First-principles data

LDA run on trigonal As1 Ga3 Sb2 [P3m1, trigonal], (11-20) slab, 8.5 Å thick film (remark: doubtful: it includes the strain energy of another functional's geometry) finished: γ_surf = 0.64 J/m2
r²SCAN run on orthorhombic Ni1 Sn1 Ti2 [Ama2, orthorhombic], (100) slab, 9.1 Å thick film finished: N(E_F) = 0.802 states/eV per atom
PBEsol run on orthorhombic ordered GaP0.4As0.6 [Imm2, orthorhombic], (100) slab, 7.9 Å thick film finished: γ_surf = 0.76 J/m2
PBE run on ZnCdAl4O8 [F-43m] finished: bulk modulus B_0 = 180 GPa
LDA run on monoclinic ordered Sb2Se1.5Te1.5 [C2/m, monoclinic], (010) slab, 4.2 Å thick film finished: VBM depth below vacuum = 5.26 eV
PBEsol run on Nb3S4 [P63/m], (0001) surface, 6.7 Å film finished: vacuum work function = 4.43 eV
r²SCAN run on monoclinic yttrium orthoniobate (YNbO4) [P2_1, monoclinic], (100) slab, 5.2 Å thick film finished: E_vac − E_CBM = 3.96 eV
r²SCAN run on orthorhombic O6 Pb1 Sr1 Ti2 [Pmm2, orthorhombic], Sn incorporated on the Ti sublattice, 1 out of 8 finished: calculated widest DOS gap near the Fermi level E_F = 2.675 eV, calculated HOMO-LUMO gap = 2.675 eV; vs measured: Pb0.5Sr0.5TiO3 (alloy): optical gap 3.55 eV (film)
RPBE run on fcc platinum, neutral H at an interstitial site, 27-atom simulation cell finished: D(E) averaged from about 0.4 eV below to about 0.4 eV above E_F = 1.391 states/eV per atom
r²SCAN run on orthorhombic C1 Ge1 Si2 [Pmn2_1, orthorhombic] (remark: doubtful: it includes the strain energy of another functional's geometry) finished: formation enthalpy = 0.28 eV/atom
MACE-MPA-0 (machine-learned potential) run on rutile germanium(IV) oxide finished: formation enthalpy = -1.78 eV/atom; vs measured: formation enthalpy -580.1 kJ/mol (298.15 K)
PET-OMat-S (machine-learned potential) run on monoclinic ordered Al0.6Ga0.4P0.6As0.4 [Cm, monoclinic] finished: isotropic shear modulus μ (Hill approximation) = 43.93 GPa, Hill-averaged Young's modulus = 109.7 GPa, maximum zone-centre phonon frequency ω_max of the modelled cell = 420.8 cm^-1